Simulation summary

germanium, (111) slab, 13.0 Å film, hydrogen-capped / LDA / surface energy referenced to the bulk and molecular H2 0.278 J m⁻²
orthorhombic Ni2AuIn3 in Cmmm, #65 / revPBE (remark: doubtful: the average over energy may be far from the value at the Fermi level itself, and can even change the other way) / N(E) within ~0.4 eV of EF 0.482 states/eV per atom
Y3ScCu4 in Im-3m / PBE / lattice parameter a 6.861 Å
trigonal titanium(IV) sulfide in P-3m1, #164 / LDA (remark: doubtful: it includes the strain energy of another functional's geometry) / enthalpy of formation -1.48 eV/atom; vs experimental value: formation enthalpy = -407 kJ/mol (powder, thermochemical tables of Kubaschewski et al.)
hexagonal GST-147 in P-3m1, #164, Ti-for-Sb substitution (Ti_Sb) (site 1 of 2), 25% Ti / rev-vdW-DF2 / lattice parameter a 4.206 Å / cell parameter along the c axis 23.77 Å / ⟨dNN⟩ (dopant site, 6-fold coordination) 2.876 Å / relative variation of the volume per atom -4.023 %
gamma-gallium(II) selenide in R3m, #160, sheet, 2 layers / PBE0@PBE / conduction band minimum below the vacuum level 3.37 eV; vs experimental value: GaSe (phase not stated): electron affinity = 3.35 eV
tetragonal Mg2ZrO4 in I-42d, #122 / PBEsol / calculated band gap Eg 3.62 eV
GeSiO4 in P21 / HSE06@PBE / calculated band gap Eg 6.10 eV
tetragonal RuPd4AlI2 in I4/mmm, #139, neutral Al vacancy (V_Al), 32-atom cell, from the pure elements / PBE+D3(BJ) / formation energy E_f 4.48 eV
GaIn3O6 in R3, Si substituting for Ga, 1 in 4 / PBEsol / substitution energy E_sub -1.35 eV
orthorhombic BaSrZrTiO6 in Pmmm, #47 / r2SCAN (remark: doubtful: the cell and its end members may not have kept one structure) / excess enthalpy over a mechanical mixture of P4/mmm Ba2ZrTiO6 and P4/mmm Sr2ZrTiO6 2.508 meV per atom
orthorhombic Ti2ZnSn in Pmmm, #47, (110) slab, 9.5 Å film / PBE / surface formation energy 1.29 J m⁻²